First-principles data

Compound & Space group & experiment & Functional & Remark & Result \\
\hline
benitoite-type BaTiSi$_3$O$_9$ & - & bulk modulus 117.9 GPa (benitoite, low-pressure hexagonal, single crystal, single-crystal X-ray diffraction compression) & PBE0 & - & bulk modulus K 120 GPa \\
tetragonal scheelite BiVO4 & I41/a & - & DFT (LDA) & - & ε$_∞$ 7.32 \\
CsTa₃O₆(SeO₃)₂ & P3̄m1, No. 164 & a = 5.515, c = 10.571 Å (293 K, diffraction) & LAK & - & lattice parameter along the a axis 5.575 angstrom; unit cell dimension c 10.571 angstrom \\
PbHfO3 & Pbam & band gap 3.4 eV (perovskite, optical measurement) & RPBE & - & calculated smallest direct gap 2.95 eV \\
α-lithium metaborate & - & optical gap 7.56 eV (vacuum-UV transmission cutoff) & B3LYP & - & calculated smallest direct gap 7.33 eV \\
LiCrGe$_2$O$_6$ pyroxene & - & - & r2SCAN+U & - & E$_f$ -2.11 eV/atom \\
rhodochrosite (manganous carbonate) & - & bulk modulus 107 GPa & vdW-DF2, Reuss's bound, as under hydrostatic pressure & - & bulk modulus K 91 GPa \\
YAuGe & No. 186 & Debye temperature 289 K (calorimetric, T^3 term of the low-temperature specific heat) & r2SCANh & - & Θ$_D$ 282 K \\
hexagonal MnPtGa & P63/mmc & - & RPBE & - & E$_f$ -0.49 eV/atom \\
rock-salt titanium(III) nitride & No. 225 & - & PBE0 & the same as its TO mode, since it is a metal in this method & zone-center LO phonon frequency 549 1/cm \\
cubic cesium sodium iron chloride & - & - & DFT (PBEsol) & - & E$_f$ -1.55 eV/atom \\
PGO & No. 143 & C33 93 GPa (298 K, ultrasonic pulse superposition), C44 22.3 GPa (298 K, ultrasonic), C66 21.3 GPa (298 K, ultrasonic pulse superposition) & BLYP & - & elastic stiffness constant C$_{33}$ 50.0 GPa; elastic stiffness constant C$_{44}$ 15.0 GPa; elastic stiffness constant C$_{66}$ 17.6 GPa \\
Sr$_2$Co$_2$O$_5$ & No. 46 & - & B3LYP & - & bulk modulus K 86 GPa \\
rock-salt ytterbium(II) sulfide & No. 225 & volume 22.87 Å³/atom (diffraction) & vdW-DF-cx & - & average volume per atom 20.7 Å³ per atom \\
Heusler Co$_2$MnSi & No. 225 & formation enthalpy -169.6 kJ/mol (powder, 298 K, high-temperature direct synthesis calorimetry) & OFR2 & - & E$_f$ -0.49 eV/atom \\
FeSi-type PdGa & - & formation enthalpy -143.2 kJ/mol (powder, direct synthesis calorimetry) & r2SCANh & - & E$_f$ -0.72 eV/atom \\